formula  symmetry  case  functional  remark  result  measured
tetragonal Mn2LaSi2  I4/mmm  -  PBE  -  unit-cell parameter a 4.010 Å; c-axis lattice parameter 10.63 Å; density 5.924 g/cm³; avg. NN distance r_NN 2.537 Å; shortest interatomic distance 2.385 Å  a = 4.114, c = 10.611 Å (diffraction)
beta-GaSe  P63/mmc  two-dimensional structure, 2-layer slab  HSE06@PBE  -  electron affinity (EA) 3.6 eV  GaSe (phase not stated): electron affinity = 3.35 eV
Ba2YTaO6  Fm-3m  (110) surface, 9.0 Å film  HSE06@PBE  -  ionisation energy 6.5 eV  -
TaMoTe4  P-6m2  neutral Te vacancy (next to 3 Mo), 24-atom cell, from the pure elements  PBE  doubtful: it includes the strain energy of another functional's geometry  E_f 2.8 eV  -
tetragonal NaLi4F5  I4/mmm  Zn replacing Li (site 1 of 2), substituted fraction x = 1/20  PBE+D3(BJ)  doubtful: it includes the strain energy of another functional's geometry  energy of substitution 5.2 eV  -
RhCuAl4  I422  neutral Al vacancy, 24-atom cell  PBE  -  average outward relaxation of the first-neighbor shell around the defect -0.017 Å; maximum change in position of a host atom 0.192 Å  -
Ti  -  (0001)-oriented film, approximately 12 Å thick, with Ta on the outermost Ti sites  AM05  -  electron work function 3.4 eV  -
trigonal Sn2AuPd (11-20) surface  P-3m1  d_slab = 6.4 Å  PBEsol  -  DOS near E_F (about ±0.2 eV) 0.515 states/eV per atom  -
triclinic ZnCdMg4As4  P1  neutral Cd-on-As antisite (next to 1 Cd, 4 Mg and 2 Zn), 30-site supercell, all Δμ = 0 relative to the elemental phases  PET-OMAD-S (machine-learned potential)  -  E_f 2.0 eV  -
trigonal Sn2AgPd2 (11-20) surface  P3m1  d_slab = 8.9 Å  PBE  -  electron work function 4.5 eV  -
tetragonal NiCo2Fe3  P4/mmm  Cu replacing Ni, substituted fraction x = 1/4  MACE-MPA-0 (machine-learned potential)  -  energy of substitution 0.5 eV  -
orthorhombic ZnMg2O3 (001) surface  Immm  d_slab = 9.1 Å  PBE  -  ionisation energy 4.4 eV  -
cubic SnTe (001) surface  -  d_slab = 12.6 Å  PBEsol  -  surface energy per unit area 0.2 J/m2  -
MgSc2Se4  I41/amd  Cu substituting for Mg, 1 in 4  PET-OMAD-S (machine-learned potential)  -  energy of substitution 2.4 eV  -
tetragonal Cd2Hg2LuEu3  P-4m2  -  PBE  -  highest spin moment of any atom 6.617 μB; alloy formation enthalpy from the Fm-3m parent compounds Eu2HgCd and Lu2HgCd 14.60 meV per atom  -
rhombohedral Ga2Cr3Nb3  R32  -  PBEsol  -  ΔE_f -0.1 eV/atom  -
trigonal Al3In3N4P2  P3m1  neutral In vacancy (site 2 of 3), 36-atom supercell  PBE  -  DOS near E_F (about ±0.4 eV) 0.116 states/eV per atom  -
Janus SnSSe  P3m1  sheet, 1 layer  PBE+D3(BJ)  -  m_e* 0.34 mₑ  -
rhombohedral Al4Cd  R-3m  neutral Cd vacancy, 35-atom supercell  optB88-vdW  -  DOS near E_F (about ±0.4 eV) 0.371 states/eV per atom  -
Sb2Se3  Pnma  sheet, 2 layers  HSE06@PBE  -  theoretical band gap 1.2 eV  bulk Sb2Se3 (orthorhombic, Pnma): band gap = 1.2 eV
w-BN  -  neutral B vacancy, 36-atom supercell  PBEsol  -  average outward relaxation of the first-neighbor shell around the defect 0.146 Å; maximum change in position of a host atom 0.149 Å  -
monoclinic Sn3SiO8  C2  -  PBEsol  -  m_e* 0.28 mₑ  -
HfRhGe  P-62m  -  SCAN  -  DOS near E_F (about ±0.4 eV) 0.529 states/eV per atom  -
orthorhombic Sn3CdO4  Amm2  two-dimensional structure, 2-layer slab  LDA  -  theoretical E_g^dir 0.730 eV  -
monoclinic GeSi2C2Sn (010) surface  Cm  d_slab = 6.9 Å  vdW-DF-C09  -  electron affinity (EA) 4.5 eV  -
hexagonal Mg3Au  P63/mmc  -  EAM (force field)  -  atomic volume 21 Å³/atom  volume = 19.72 Å³/atom (diffraction)
tetragonal Ga2S2Te  I41md  neutral Cu in an interstitial position, 30-atom supercell  PBEsol  -  maximum change in position of a host atom 0.120 Å  -
tetragonal AlInSb2 (110) surface  I-42d  d_slab = 6.7 Å  PBEsol  -  avg. NN distance r_NN 2.701 Å; extent of the slab's atomic coordinates along the surface normal 5.184 Å; shortest interatomic distance 2.647 Å  -
ZrPdSn  F-43m  In substituting for Sn, 1 in 8  r2SCAN+D3(BJ)  -  theoretical largest gap near E_F 0.562 eV; theoretical energy separation between the highest filled and lowest empty states 0.000 eV  -
CaNi2Si2  I4/mmm  -  PBE  -  atomic volume 15 Å³/atom  -
orthorhombic Nb2AsP  Imm2  Si replacing P, 20% Si-doped  SCAN  doubtful  DOS near E_F (about ±0.4 eV) 0.303 states/eV per atom  -
triclinic Al2Ta3SiC5  P1  -  PBEsol  -  theoretical band gap 0.0 eV  -